DFT results

Within DFT-LDA, the InPtU(10-10) surface (No. 189) (film 12.6 angstroms in thickness) (remark: doubtful) is found to have a net magnetic moment μ of 0.3 μB/atom.
Within r²SCAN, Fe3VTa2 (No. 194) (remark: doubtful) is found to have a net magnetic moment μ of 0.8 μB/atom.
Within r²SCAN, the Pt5Co(10-10) surface (No. 189) (film 4.1 angstroms in thickness) is found to have a net magnetic moment μ of 0.8 μB/atom.
the iron diantimonide(0 1 0) surface (No. 58) (film 6.4 angstroms in thickness) was studied in GGA-PBEsol, where its net magnetic moment μ equals 0.5 μB/atom.
the Ni2PtRh(1 0 0) surface (No. 119) (film 3.6 angstroms in thickness) was studied in r²SCAN, where its net magnetic moment μ equals 0.9 μB/atom.
Al6Fe5 (No. 71) was studied in r²SCAN, where its net magnetic moment μ equals 0.7 μB/atom.
The (11-20) surface of Co4ZnGa3 (R-3m) (4.0 Å film) was studied in HISS (remark: doubtful: the cells may be in different spin or electronic states, so their differences needn't come from the stated change), where its net magnetic moment μ equals 0.9 μB/atom.
TlFeBr3 (Pnma) was studied in HSE, where its net magnetic moment μ equals 0.8 μB/atom.
Within HSE12, Y2CoSi2 (C2/m) is found to have a net magnetic moment μ of 0.5 μB/atom.
Within HSE, NdB3O6 (C2/c) is found to have a net magnetic moment μ of 0.3 μB/atom.
Ga4Ru2CoFe (No. 107) was studied in r2SCAN+rVV10 (remark: doubtful), where its net magnetic moment μ equals 0.2 μB/atom.
Within DFT-LDA, HgFeO (No. 12) is found to have a net magnetic moment μ of 0.9 μB/atom.
Within PBEsol+SOC, CuNi2Co2 (No. 164) is found to have a net magnetic moment μ of 0.8 μB/atom.
Within HISS, the sodium nickel oxide(0 1 0) surface (No. 14) (film 7.5 angstroms in thickness) is found to have a net magnetic moment μ of 0.2 μB/atom.
Within BEEF-vdW, Co6MnTi2As6 (No. 148) is found to have a net magnetic moment μ of 0.4 μB/atom.
Ni2Ru5FeCo8 (No. 121) was studied in HSE12s, where its net magnetic moment μ equals 1.8 μB/atom.
MnTiHfMg3N6 (No. 5) was studied in TASK, where its net magnetic moment μ equals 0.2 μB/atom.
the Co3RbO6(0 1 0) surface (No. 12) (film 4.2 angstroms in thickness) was studied in r²SCAN, where its net magnetic moment μ equals 0.6 μB/atom.
Within DFT-LDA, the VSiSb(1 0 0) surface (No. 129) (film 8.8 angstroms in thickness) is found to have a net magnetic moment μ of 0.1 μB/atom.
Within r²SCAN, Ni5Ir (No. 38) is found to have a net magnetic moment μ of 0.7 μB/atom.
the NiPtBa2(11-20) surface (No. 160) (film 8.6 angstroms in thickness) was studied in DFT-LDA (remark: doubtful: the smearing may have much effect on the result), where its net magnetic moment μ equals 0.0 μB/atom.
Within DFT-LDA, a nanosheet of VZr3Te8 (No. 166) (1 ML) is found to have a net magnetic moment μ of 0.1 μB/atom.
the GaCo3Sc2(10-10) surface (No. 194) (film 8.6 angstroms in thickness) was studied in r2SCAN+rVV10, where its net magnetic moment μ equals 0.7 μB/atom.
The (11-20) surface of Ni5Cu (P-6m2) (7.4 Å film) was studied in r²SCAN, where its net magnetic moment μ equals 0.6 μB/atom.
PdMnTe4 (No. 12) was studied in GGA-PBEsol, where its net magnetic moment μ equals 0.4 μB/atom.
Within GGA-PBEsol, Ta6CrGa (Pm-3) is found to have a net magnetic moment μ of 0.1 μB/atom.
the GaMn2V(1 1 0) surface (No. 225) (film 8.1 angstroms in thickness) was studied in r²SCAN (remark: doubtful), where its net magnetic moment μ equals 1.2 μB/atom.
Within HISS, Ni2Fe (No. 63) is found to have a net magnetic moment μ of 1.6 μB/atom. As measured, Ni2Fe (alloy, Fm-3m) has a saturation moment per atom of 1.444 μB (2 K, SQUID).
the MnZrGe(1 0 0) surface (No. 139) (film 11.3 angstroms in thickness) was studied in r2SCAN+rVV10, where its net magnetic moment μ equals 1.2 μB/atom.
Within r²SCAN, MnCu4Se4 (No. 121) is found to have a net magnetic moment μ of 0.4 μB/atom.
holmium phosphate (No. 141) was studied in HSE, where its net magnetic moment μ equals 0.7 μB/atom.
AlFe2 (No. 139) was studied in r2SCAN+rVV10, where its net magnetic moment μ equals 1.6 μB/atom.